[DFT-LDA] thallium lead iodide (TlPbI3) (Pm-3m): formation energy = -0.74 eV per atom
[GGA-PBEsol] zinc-blende boron phosphide (F-43m) (remark: without LO-TO splitting): highest zone-center phonon frequency = 811 cm⁻¹ [measured: highest zone-centre phonon 794 cm⁻¹ (zinc blende, 300 K, Raman scattering)]
[GGA-PBE] Fe14CoNi (Cmmm): density of states within about 0.4 eV of the Fermi level = 0.817 states/eV per atom, spin polarisation near the Fermi level = 0.54 %, largest spin moment on one atom = 2.538 μB
[HSE] BaCuTeF (P4/nmm): calculated band gap = 1.89 eV [measured: band gap 2.3 eV]
[GGA-PBE] TlGaSSe, isolated sheet: calculated smallest direct gap = 0.486 eV
[GFN1-xTB (tight binding)] ordered PbSe0.125Te0.875 (C2/m), -0.8% uniaxial strain along [010]: volume = 29.5 Å³ per atom
[GGA-PBEsol] BaSrNCl (R3m) (remark: without LO-TO splitting): highest zone-center phonon frequency = 378 cm⁻¹
[r²SCAN] wurtzite aluminum phosphide, -1.2% biaxial strain in the (11-20) plane: volume = 20.2 Å³ per atom